Compound	Symmetry	System	Theory	Remark	Result
YAg8Al4	I4/mmm, tetragonal	(112) facet	DFT (r2SCAN)	-	surface energy γ 1.23 J/m²
La2SeS2	Pnma, orthorhombic	(100) facet	DFT (r2SCAN)	on (100), N next to La, H to Se	r2SCAN E_act for surface dissociation of NH3 (gas-phase initial state) 0.28 eV; dissociation barrier of adsorbed NH3 (r2SCAN) 1.26 eV; E_TS(NH3 dissociation, r²SCAN) 0.28 eV; dissociative chemisorption energy of NH3 with fragments on neighbouring sites at the r²SCAN level 0.17 eV
LiGdAg7Hg16Ga7S32	P-42m, tetragonal	-	DFT (r2SCAN)	the magnetic order is undecided	largest site-resolved magnetic moment 6.97 μ_B; μ_0M_s 0.05 T; energy by which FM order is favored over the best competing order 0.0 meV per magnetic atom
Ba3CaSn2RuO10	P-1	-	DFT (r2SCAN)	-	enthalpy of formation -2.37 eV atom⁻¹
Ir5Si4	P21/m	-	DFT (r2SCAN)	-	enthalpy of formation -0.59 eV atom⁻¹
TbCoSi3	I4mm, tetragonal	-	DFT (r2SCAN)	-	volume per atom 15.5 Å³/atom
MgHfPd	P4/nmm	-	DFT-PBEsol	-	magnetization M 0.00 μ_B/atom
La2GaAlO6	C2/m, monoclinic	-	r²SCAN+U	-	calculated E_g^dir 4.51 eV
CsTbTeCl2	P4/mbm	(100) surface	HSE06, as a correction to r²SCAN+rVV10	4f levels left out	HSE06 ionization potential 5.53 eV; electron affinity χ calculated with HSE06 3.16 eV
Ti5GeSb3	P6_3/mcm, hexagonal	-	DFT-PBEsol	-	mass density 7.16 g/cm^3; ΔE vs. competing phases -19 meV atom⁻¹; density of states at the Fermi energy 0.60 per eV per atom
Sr2PtO4	Pbam, orthorhombic	(021) facet	DFT (r2SCAN)	-	surface energy γ 1.28 J/m²
Ni3CuZn4	P4/mmm, tetragonal	(201) facet	DFT (r2SCAN)	-	r²SCAN ΔE_ads(H) -0.59 eV; CH3 adsorption energy (r2SCAN) 0.67 eV; r2SCAN adsorption energy of H relative to that of CH3 -1.26 eV
Zn7B36N36	Cm, monoclinic	(001) facet	DFT (r2SCAN)	-	surface energy γ 0.06 J/m²
NaBiTiO4	P2/c, monoclinic	-	r²SCAN+rVV10	-	mass density 6.22 g/cm^3; ΔE vs. competing phases 17 meV atom⁻¹; cohesive energy of the solid 5.22 eV atom⁻¹
AlPoI	Pmn2_1, orthorhombic	-	r²SCAN+rVV10	-	mass density 5.39 g/cm^3; ΔE vs. competing phases -35 meV atom⁻¹; cohesive energy of the solid 3.06 eV atom⁻¹
Li2ZnF4	Cmmm, orthorhombic	-	a hybrid's calculation of manganese's light (HSE06 ΔSCF on r²SCAN+U's structure, scaled to measurement)	-	luminescence energy of divalent manganese 1.82 eV